Calculated properties

1. C3 Nb3 Ta2 V1 (space group P3m1): DFT-LDA DOS within ~0.4 eV of EF 0.494 states/eV per atom
2. Ag1 Al2 Ti1 (space group P4mm): hybrid DFT (HSE06) DOS within ~0.4 eV of EF 0.407 states/eV per atom
3. Nb1 Ru5 Ta2 Ti2 (space group P4/mmm): DFT (PBEsol) volume 15.0 Å3/atom
4. Br2 Li4 N1 Na1 (11-20) surface (space group R-3m), 3.8 Å film: MACE-MPA-0 (machine-learned potential) E_surf 0.26 J/m²
5. Ca1 Ir1 Mg2 (001) surface (space group Cmcm), 12.0 Å film: r2SCAN+SOC DOS within ~0.2 eV of EF 0.372 states/eV per atom
6. TaSn2S2Se4 (space group P3m1), neutral Ta vacancy, 36-atom cell, from the pure elements: rVV10 E_form 2.34 eV
7. SnGe2Se2Te (space group P3m1): hybrid DFT (HSE06) calculated largest Eg near the Fermi energy 0.510 eV, calculated energy gap between occupied and unoccupied states 0.510 eV
8. Ni2 Si3 Zr1 (space group C2/m), zinc substitutional on silicon (5-fold site), 1 in 24: DFT (r2SCAN) DOS within ~0.4 eV of EF 0.384 states/eV per atom
9. Ge1 Rh4 Ti1 Zn2 (space group P4/mmm), neutral missing zinc atom (site 1 of 2), 32-atom cell, from the pure elements: hybrid DFT (HSE06) (remark: doubtful: it includes the strain energy of another functional's geometry) E_form 0.91 eV
10. Bi1 Cl1 O2 Sr1 (010) surface (space group P21/m), 4.2 Å film: DFT-LDA (remark: doubtful: it includes the strain energy of another functional's geometry) E_surf 0.55 J/m²
11. As1 F5 O1 Rb2 (100) surface (space group I4mm), 5.9 Å film: PBEsol+D3(BJ) VBM depth below vacuum 5.93 eV
12. USi3 (space group Pm-3m), Sr substituting for U, 1 in 8: DFT (r2SCAN) DOS within ~0.4 eV of EF 0.728 states/eV per atom
13. Fe3 P1 W2 (10-10) surface (space group P63/mmc), 4.1 Å film: hybrid DFT (HSE06) WF 4.78 eV
14. Ge6 Sn1 Te8 (space group R-3), free-standing 2D crystal, 1 layer: hybrid DFT (HSE06) electron affinity 4.88 eV
15. Ta2N (space group P-31m), S substituting for N (site 2 of 2), 1 in 9: DFT (r2SCAN) energy of substitution 3.15 eV
16. Ag1 Cr1 Sr1 Te3 (010) surface (space group P21/m), 8.4 Å film: LDA+U (remark: doubtful: it includes the strain energy of another functional's geometry) E_surf 0.64 J/m²
17. delta-Pd2Al3, vanadium substitutional on palladium, 1 in 18: DFT (r2SCAN) (remark: doubtful: the k-mesh, or the interpolation on it, may be too coarse) lattice parameter along the a axis 4.231 angstrom, cell length c 5.160 angstrom
18. In1 Rb1 S1 Se1 (space group P2/m): SevenNet-l3i5 (machine-learned potential) Voigt–Reuss–Hill shear modulus 15.83 GPa, E_VRH 41.28 GPa, largest normal-mode wavenumber at the simulation cell's Brillouin-zone center 223.0 cm⁻¹, ΔH_mix relative to RbInS2 (R-3m) and RbInSe2 (R-3m) 12.84 meV/atom, Poisson's ratio (Voigt–Reuss–Hill average) 0.304, isotropic aggregate VP 3.482 km/s
19. MoO3-II, indium substitutional on molybdenum, 1 in 8: DFT (r2SCAN) (remark: doubtful: it includes the strain energy of another functional's geometry) energy of substitution 7.48 eV
20. Al1 Ba1 (space group R-3m), gallium substitutional on aluminum, 1 in 14: DFT (r2SCAN) lattice parameter along the a axis 4.565 angstrom, cell length c 28.02 angstrom, average distance from the dopant site to its 3 nearest neighbors 2.601 angstrom, volume change per atom -0.670 %
21. Al3 Ti1 (space group I4/mmm), gold substitutional on aluminum (site 5 of 5), 8.33% Au: r2SCAN+D3(BJ)+SOC DOS within ~0.4 eV of EF 0.445 states/eV per atom
22. TaNb4Ti2C7 (space group R-3m), N substituting for C (next to 6 Ti), 14.3% N: DFT (r2SCAN) DOS within ~0.4 eV of EF 0.341 states/eV per atom
23. MnAu12Ag3 (space group P4/mmm): DFT (PBEsol) spin polarization near the Fermi level -12.30 %, largest single-site spin moment (m_max) 4.170 μB
24. Hf2 O8 Ti1 W1 (space group Immm): DFT (PBEsol) (remark: without LO-TO splitting) maximum zone-center phonon frequency (no LO-TO splitting) 771 cm⁻¹
25. In2SeS (space group P3m1), Br substituting for Se (site 2 of 3), 1 in 9: SCAN+rVV10 (remark: doubtful: it includes the strain energy of another functional's geometry) energy of substitution 0.88 eV
26. Ga1 Mg1 Pt6 (space group P4/mmm): DFT (PBEsol) DOS within ~0.4 eV of EF 0.652 states/eV per atom
27. bcc Fe (space group Im-3m): DFT (r2SCAN) DOS within ~0.2 eV of EF 0.739 states/eV per atom, ⟨vF⟩ 4.529 10⁵ m/s, spin polarization near the Fermi level -66.03 %, largest single-site spin moment (m_max) 2.806 μB, local orbital moment on the most magnetic species 0.037 μB [experiment: ordered moment 2.2 μB (for Fe, neutron scattering)]
28. Cu3 Ni1 (space group C2/m), neutral oxygen interstitial, 32-atom cell: DFT-LDA (remark: doubtful: the average over energy may be far from the value at the Fermi level itself, and can even change the other way) DOS within ~0.4 eV of EF 0.501 states/eV per atom
29. Pb3SnSe4 (space group P4/mmm), (110) surface, 12.1 Å film: hybrid DFT (HSE06) electron affinity 3.20 eV
30. Ga1 Pd2 Y2 (space group P4/mbm), neutral palladium-on-gallium antisite, 30-atom cell, from the pure elements: DFT (r2SCAN) E_form -0.06 eV
31. Lu2 O5 Zr1 (001) surface (space group Cmcm), 16.1 Å film: r2SCAN+D3(BJ) VBM depth below vacuum 4.68 eV
32. Cs2 Ge1 Se1 Te1 (010) surface (space group P21/m), 4.4 Å film: DFT (r2SCAN) calculated bandgap 1.36 eV